Computed values

With LDA+U, we obtain for Sr2CrTaO6 (I4/m) (remark: not the ground state) a net magnetic moment μ of 0.30 μB per atom. Calculations on C2H6Cl5TaTe (Cmc21) (at 3 GPa) with rVV10 yield an atomic volume of 15.2 Å³ per atom. In experiments on C2H6Cl5TaTe (Cmc21) at ambient pressure, the volume is 17.25 Å³/atom (100 K, diffraction). Calculations on Ni4RhAl5 (P4/mmm) with DFT (PBEsol) yield a formation energy of -0.76 eV/atom. Calculations on Pd4Co5 (I4/mmm) with PET-OMat-S (machine-learned potential) yield a lowest Γ-point phonon frequency excluding acoustic modes (imaginary reported as negative) of 98.02 1/cm. With SevenNet-l3i5 (machine-learned potential), we obtain for VTa2SiC4 (R3m) a second-order elastic constant C44 of 119.2 GPa, a Poisson's ratio (Voigt–Reuss–Hill average) of 0.329, a longitudinal acoustic velocity (polycrystalline average) of 6.698 km s⁻¹, a transverse sound velocity vt of the polycrystalline aggregate of 3.381 km s⁻¹ and a θD from elastic constants of 522.0 K. Calculations on Nb3MoAl2C2 (P3m1) with hybrid DFT (HSE06) yield a bulk modulus B0 of 195 GPa. With MACE-MPA-0 (machine-learned potential), we obtain for LaYTa2O8 (C2) (+2% biaxial strain in the (001) plane, other dimensions held) a total energy per atom referenced to zero strain of 9.035 meV atom⁻¹ and an average of the two in-plane principal stresses (tension taken as positive) of 4.989 GPa. With HSE12s, we obtain for LaPdZn (Pnma) (-2% uniaxial strain along [001]) an atomic volume of 22.0 Å³ per atom. With optB86b-vdW, we obtain for Mn8Sn (I4/mmm) (-1% uniaxial strain along [001]) a density of states N(E) averaged over approximately EF ± 0.2 eV of 1.178 states/eV per atom. With DFT (LDA), we obtain for MnSn2O2Cl2 (C2/m) (spins parallel) a theoretical Eg of 0.57 eV. With MACE-MPA-0 (machine-learned potential), we obtain for Dy2IrRu3Si4 (C222) an atomic volume of 16.8 Å³ per atom. Calculations on Au8Zn2Al (C2/m) with optB86b-vdW yield a theoretical Eg of 0.00 eV.